First-principles data

compound  symmetry  system  functional  calculated VBM–CBM gap [eV]  measured
Li₂S₄SnSr  I-42m, tetragonal  -  DFT (r2SCAN)  2.98  band gap 3.1 eV (tetragonal)
As₅Ga₃In₂  Imm2, orthorhombic  biaxial ε∥ = -2.4%, (001) plane  DFT (r2SCAN)  0.49  Ga0.6In0.4As (alloy, F-43m): band gap 0.9 eV (polycrystal, direct, n-type, extrapolated to 0 K, optical absorption)
Na6CSe  P-6m2  on the lattice of Na6CS  DFT (PBE)  0.00  -
cubic barium titanate  Pm-3m, cubic  [001]–[110] shear strain: +2.25%  GLLB-SC  3.66  unstrained BaTiO3 (Pm-3m): band gap 3.41 eV (thermal gap from high-temperature equilibrium conductivity (above 600 C), conductivity minimum vs PO2)
AlCGaO  R3m, rhombohedral  pressure: 20 GPa  DFT (PBE)  0.00  -
epsilon-iron monosilicide  P2₁3, cubic  -  optB86b-vdW  0.15  band gap 0.07 eV (cubic B20, single crystal, infrared reflectivity)
CdI2-type tin diselenide  -  -  GW (G₀W₀@LDA)  0.77  band gap 1.0 eV (1T layered hexagonal (trigonal), optical absorption)
Al₂AsGaN₂  Cm, monoclinic  -  DFT (LDA)  0.00  -
yttrium chloride  Pm-3m, cubic  -  DFT (PBE)  3.97  -
SnGeO4  I41/a  -  DFT (PBE)  0.92  -
D022 VPd3  I4/mmm  -1.2% biaxial strain in the (001) plane  DFT (PBE)  0.00  -
NbSe₆SnZr  -  ultrathin sheet  DFT (LDA)  0.00  -
AsIn₂P  P-4m2, tetragonal  -  HSEsol  0.57  -
LaIr3GeSi  P63/mmc  -  DFT (PBE)  0.00  -
SnCdSe2  -  sheet, +0.75% uniaxial strain along a shortest lattice vector  HSE06@PBE  2.01  -
Al₂N₅Sc₂Y  R3m, rhombohedral  using the YSc₂Ga₂N₅ cell parameters  DFT (r2SCAN)  0.65  -
ZrNbMo2N4  P2/m  -1.5% biaxial strain in the (001) plane  DFT (PBEsol)  0.00  -
O₅SbTa  Pm, monoclinic  under uniaxial strain of +3.6% in the [010] direction  HSE06@PBE  2.20  -
wurtzite aluminum arsenide  -  -  hybrid DFT (HSE06)  2.43  AlAs (F-43m): band gap 2.17 eV (298 K)
Ga3AlN4  Cm  -1.5% uniaxial strain along [001]  HSE06@PBE  3.73  Al0.25Ga0.75N (alloy, amorphous): optical gap 4.1 eV (film, from transmission cutoff near 300 nm, UV-visible transmission)
W2SeTe3  P3m1  -  optB88-vdW  0.66  -
AuInMgY  F-43m, cubic  -  DFT (LDA)  0.00  -
BiMg₂Rb₂Sb  P4mm, tetragonal  under uniaxial strain of +1% in the [001] direction  HSE06@PBE  1.17  -
PbSSeSn  P4/mmm, tetragonal  using the PbZnSSe cell parameters  DFT (PBEsol)  0.00  -